DFT results

With GLLB-SC, we obtain for hexagonal ordered Ge0.5Si0.5C (#186) a harmonic mean of the directional hole effective masses of 0.579 m0.

Calculations on tetragonal BNO4 (#82) with DFT-PBEsol yield a wavenumber of the lowest-lying optical phonon at the Brillouin zone centre (negative if imaginary) of 303.4 cm⁻¹, a mean electronic dielectric constant ε∞ of 3.312, a n∞ (orientational average) of 1.820 and a birefringence Δn (ne − no) of 0.004.

With TPSS, we obtain for cubic CsI3Pb a theoretical Eg (direct) of 1.600 eV.

With DFT-PBE, we obtain for kappa-Al2O3 a cell length a of 4.885 angstrom, a lattice constant b of 8.397 angstrom, a unit cell dimension c of 9.029 angstrom, a density of 3.658 g/cm3, a mean distance to the closest neighbouring atom of 1.814 angstrom and a min. O–1NN distance of 1.758 angstrom. Experiment gives Al2O3 (Pna21) a = 4.844, b = 8.33, c = 8.955 Å (diffraction, on the paper's own axes) and a density of 3.72 g/cm³ (κ).

With MACE-MPA-0 (machine-learned potential), we obtain for tetragonal BiGaTe2Zr2 (#115) a ΔEf of -0.7 eV/atom.

Calculations on trigonal InN3Sc2 (#164) ((10-10) biaxial strain, ε = -1%) with HSEsol yield a theoretical Eg (direct) of 2.547 eV.

Calculations on orthorhombic As2GaIn2Sb (#44) with revPBE yield a volume per atom of 31 A^3/atom.

With PET-MAD-S 1.6 (machine-learned potential), we obtain for C15 Ir2Y ((001) biaxial strain, ε = -0.5%) a volume per atom of 18 A^3/atom. In the lab, unstrained Ir2Y (Fd-3m) shows a volume of 17.75 Å³/atom (diffraction).

Calculations on hexagonal B2Mo (#191) (in the unit cell of VB2) with SCAN yield an electronic density of states near the Fermi level (within about 0.2 eV) of 0.375 states/eV per atom and an average Fermi velocity of 7.934 10⁵ m/s.

With SCAN, we obtain for cubic LaO3V (#221) (remark: doubtful) a magnetization M of 0.4 μB per atom.

With DFT-PBEsol, we obtain for cubic Al2FeRh (#225) a density of 7.094 g/cm3, a mean distance to the closest neighbouring atom of 2.529 angstrom, a cell length a of 5.840 angstrom and a mean bond length between the Fe site and its 8 nearest neighbours of 2.529 angstrom.

With DFT-r2SCAN, we obtain for cubic BaSe (#225) (in the unit cell of BaS) a GH of 26.98 GPa, a Hill-averaged Young's modulus of 70.23 GPa, an elastic modulus C11 of 140.2 GPa, an elastic modulus C12 of 18.38 GPa and an elastic modulus C44 of 14.52 GPa.

With DFT (LDA), we obtain for orthorhombic As2GaIn2N (#44) ((010) biaxial strain, ε = +1.6%) a volume per atom of 21 A^3/atom.

Calculations on LaAlGe (I41md) (+1.5% uniaxial strain along [110]) with SCAN yield an electronic density of states near the Fermi level (within about 0.2 eV) of 0.219 states/eV per atom.

With DFT-PBEsol, we obtain for SiO2 (Cmcm) (+0.5% biaxial strain in the (100) plane) a theoretical band gap of 5.5 eV. When unstrained SiO2 (quartz, P3121) is measured, the band gap is 9.0 eV (approximate).

With DFT-PBEsol, we obtain for a sheet of Se2Sn (biaxial in-plane strain ε = +3%) an electron affinity χ of 5.4 eV.

With r²SCAN+D3(BJ)-ATM, we obtain for tetragonal LaNbO4 (#115) a volume per atom of 13 A^3/atom. Experimentally, LaNbO4 (C2/c) has a volume of 13.85 Å³/atom (diffraction).

Calculations on BiTaO4 (Cmmm) with SevenNet-l3i5 (machine-learned potential) yield a volume per atom of 15 A^3/atom. When BiTaO4 (Pnna) is measured, the volume is 13.72 Å³/atom (diffraction).

Calculations on monoclinic ordered Mg0.125Hg0.375Zn0.5S (#6) (uniaxially strained by +2.25% along [100]) with DFT (LDA) yield an electron band mass of 0.09 m0.

Calculations on hexagonal BrNbP (#187) (in the unit cell of NbPCl) with PBE+D3(BJ) yield an electronic density of states near the Fermi level (within about 0.2 eV) of 0.371 states/eV per atom.

With RPBE, we obtain for BaSrV2S6 (P-6m2) an electronic density of states near the Fermi level (within about 0.2 eV) of 0.669 states/eV per atom, a spin polarization near the Fermi level of 79.24 % and a maximum local spin moment of 0.961 μB.

Calculations on Ca2VN3 (C2/c) (at 6 GPa) with DFT-PBEsol (remark: without LO-TO splitting) yield an ω_max(Γ) of 972 cm⁻¹.

With PET-MAD-S 1.6 (machine-learned potential), we obtain for rock-salt CaTe (Fm-3m) (-2% uniaxial strain along [001]) a wavenumber of the lowest-lying optical phonon at the Brillouin zone centre (negative if imaginary) of 152.1 cm⁻¹.

Calculations on TiSi2-type Ge2Ti with PET-MAD-S 1.6 (machine-learned potential) yield a ΔEf of -0.4 eV/atom.